Computed values

We ran optB88-vdW on a (100)-oriented alpha-ThSi2-type strontium disilicide surface (8.8 Å film) and found that its computed band gap is 0.00 eV. When bulk SrSi2 (P4132) is measured, the band gap is 0.04 eV (infrared optical conductivity).
We ran DFT (PBEsol) on a (11$\bar{2}$0)-oriented BaAlSi surface in P$\bar{6}$m2 (10.7 Å film) and found that its workfunction is 3.27 eV.
When the (010) surface of Sr3P4 in Fdd2 (12.9 Å film) is calculated with HSE06@PBE, the electron affinity (EA) is 2.02 eV.
We ran r2SCAN meta-GGA on a (001)-oriented iron diantimonide surface in Pnnm (7.8 Å film) (remark: doubtful) and found that its density of states within about 0.2 eV of the Fermi energy is 0.696 states/eV per atom.
We ran r2SCAN+D4 on a neutral Te-on-Bi antisite defect in Bi$_{2}$Sb$_{2}$Se$_{3}$Te$_{3}$ in P$\bar{1}$ (30-atom cell, from the pure elements) (remark: doubtful: it includes the strain energy of another functional's geometry) and found that its defect formation energy is 1.55 eV.
We ran HSE06@PBE on a (11$\bar{2}$0)-oriented SnGeSeTe surface in R3m (8.4 Å film) and found that its computed lowest direct bandgap is 1.099 eV.
When a (11$\bar{2}$0)-oriented Hf$_{3}$TiC$_{4}$ surface in R$\bar{3}$m (4.8 Å film) is calculated with DFT-LDA, the density of states within about 0.2 eV of the Fermi energy is 0.487 states/eV per atom.
When BaSrCd$_{4}$P$_{4}$ in C2/m is calculated with PET-MAD-S 1.6 (machine-learned potential), the K$_{0}$ is 55 GPa.
We ran DFT (PBE) on LiMnF$_{3}$ in P6$_{3}$22 (remark: not the ground state) and found that its computed largest gap near E$_{F}$ is 2.313 eV and its computed ε(lowest unoccupied) − ε(highest occupied) is 2.313 eV.
We ran r2SCAN meta-GGA on Hg substituting for Ga in ScCu2GaO4 in P-3m1 (1 in 4) and found that its unit cell dimension a is 3.166 Å, its c-axis lattice parameter is 11.38 Å, its doped-site bond distance d$_{avg}$, averaged over the 6 nearest neighbours is 2.282 Å and its volume change per atom is 4.553 %.
When an As-on-Si substitution in C40 niobium disilicide in P6$_{2}$22 (16.7% As) is calculated with WC, the density of states within about 0.4 eV of the Fermi energy is 0.312 states/eV per atom.
When a neutral Nb monovacancy in VNbC$_{2}$ in R$\bar{3}$m (28-atom cell) is calculated with PW91+U, the density of states within about 0.4 eV of the Fermi energy is 0.376 states/eV per atom.
When a (11$\bar{2}$0)-oriented EuGe2-type barium silicide surface (6.1 Å film) is calculated with DFT (PBEsol), the surface energy σ is 0.66 J/m².
We ran DFT-LDA on the (100) surface of FeCl2 in P42/mnm (11.9 Å film) (remark: not the ground state) and found that its net spin moment is 1.33 Bohr magnetons per atom.
We ran vdW-DF-cx on InScAl$_{2}$O$_{6}$ in P2$_{1}$/c (remark: doubtful: it includes the strain energy of another functional's geometry) and found that its formation enthalpy is -2.75 eV/atom.
We ran r2SCAN meta-GGA on a Hg-on-Al substitution in MgInAlO$_{4}$ in R3m (1 in 4) (remark: doubtful) and found that its substitution energy is 8.76 eV.
When Zn$_{4}$S$_{3}$Te in Amm2 is calculated with r2SCAN+D3(BJ), the K$_{0}$ is 72 GPa.
We ran r2SCAN+D3(BJ)-ATM on GaTeCl in Pnnm and found that its effective mass of electrons is 0.48 m0.
When a (100)-oriented LaSbTe surface in P4/nmm (6.5 Å film) is calculated with DFT (PBE) (remark: doubtful: it includes the strain energy of another functional's geometry), the surface energy σ is 0.89 J/m².
We ran DFT-LDA on a (100)-oriented Tl$_{2}$PbSnTe$_{4}$ surface in C2/m (14.8 Å film) and found that its workfunction is 4.38 eV.
We ran DFT (PBEsol) on a (11$\bar{2}$0)-oriented SrInAl$_{2}$Sb surface in P3m1 (4.5 Å film) and found that its electron affinity (EA) is 3.47 eV.
When a neutral Mo vacancy (site 2 of 2) in MoN in P63/mmc (32-atom cell) is calculated with DFT (PBEsol), the density of states within about 0.4 eV of the Fermi energy is 0.401 states/eV per atom.
We ran DFT-LDA on a (110)-oriented Y$_{2}$Sc$_{2}$InN$_{5}$ surface in I4/mmm (7.1 Å film) and found that its ionization potential (IP) is 3.91 eV.
When CuAu-I AlGaAs$_{2}$ is calculated with r2SCAN meta-GGA, the cell volume per atom is 22.9 Å^3/atom.
We ran DFT (PBEsol) on neutral interstitial F in HfZr$_{3}$O$_{8}$ in Pmm2 (24-atom cell) and found that its maximum change in position of a host atom is 0.214 Å.
When SiGeCO6 in P2 is calculated with MACE-MPA-0+D3(BJ) (machine-learned potential), the cell volume per atom is 12.3 Å^3/atom.
When LiBaGaP$_{2}$ in I$\bar{4}$m2 is calculated with DFT (PBE), the direction-averaged hole mass m$_{h}$ (harmonic mean) is 0.272 m0.
We ran MACE-MPA-0 (machine-learned potential) on a neutral Sb monovacancy in InGa$_{2}$SbAs$_{2}$ in P3m1 (24-atom cell, from the pure elements) and found that its defect formation energy is 2.16 eV.
When Mg4SiGe in P4/mmm is calculated with PBE0, the computed band gap is 1.12 eV.
When a (001)-oriented rock-salt scandium mononitride surface in Fm$\bar{3}$m (9.0 Å film) is calculated with DFT (PBE) (remark: doubtful: the gap is so narrow that the bands may be crossed or inverted), the computed lowest direct bandgap is 0.098 eV. In the lab, bulk ScN (rock-salt, Fm-3m) shows a smallest direct gap of 2.1 eV.
We ran PET-OMAD-S (machine-learned potential) on a (100)-oriented TiTaGe$_{2}$Si$_{2}$ surface in C2 (4.3 Å film) and found that its surface energy σ is 1.58 J/m².
We ran HSEsol on SnOS in P2$_{1}$3 and found that its computed band gap is 0.86 eV.